{"formula": "lanthanum diselenide", "sg": "P2_1/c, No. 14", "case": "(0 0 1) surface plane, 4.2 Å thin film", "xc": "GGA-PBEsol", "calculated band gap [eV]": 1.98, "experiment": "LaSe2 (P21/c): band gap = 1.06 eV (film, optical transmission)"}
{"formula": "InGa4AsSb4", "sg": "Imm2, No. 44", "xc": "PET-MAD-S 1.6 (machine-learned potential)", "lowest optical phonon at the zone centre (negative if imaginary) [cm⁻¹]": 49.16}
{"formula": "Ti-Sn-Pb compound Ti12SnPb3", "sg": "Imm2, No. 44", "xc": "r²SCAN", "density of states within about 0.4 eV of the Fermi level [states/eV per atom]": 1.101, "energy of mixing from Ti3Sn and Ti3Pb in the Cmcm structure [meV/atom]": 0.280}
{"formula": "MgIrP", "sg": "P21/c", "case": "Fe substituting for Ir, 1 in 8", "xc": "GGA-PBEsol", "density of states within about 0.4 eV of the Fermi level [states/eV per atom]": 0.302}